DFT results

CaP4 in P21/c, (010) surface, 12.9 Å film by LDA → electron affinity 3.84 eV
Cs₂UI₅Br in I4mm by HSE (remark: doubtful: it includes the strain energy of another functional's geometry) → formation energy -1.65 eV per atom
Hf2Ti2NiPd in Pmn21 by r²SCAN → density of states within about 0.4 eV of the Fermi level 0.908 states/eV per atom, energy of mixing from HfTiNi and HfTiPd in the Pnma structure 7.598 meV/atom
GeAs₂Te₄ in R3̄m, vanadium incorporated on the Ge sublattice, 1 in every 4 substituted by r²SCAN → theoretical gap between filled and empty levels 0.183 eV
α-copper(I) gallium oxide, point defect Rh_{Cu}, Rh doping level: 7.69% by HSE (remark: doubtful) → theoretical widest gap near the Fermi level 1.365 eV; vs lab value: undoped CuGaO2 (R-3m): band gap 2.55 eV (powder, optical absorption)
HfSn₂SiO₈ in I4̄m2, point defect Al_{Si}, 1 in every 4 substituted by GGA-PBEsol → substitution energy 2.57 eV
MgCu₅ intermetallic in R32, (101̄0) surface plane, film 6.5 angstroms in thickness by r²SCAN → work function 3.89 eV
La3CoAl3Si2 in P-62m by r²SCAN → volume 21.7 Å³ per atom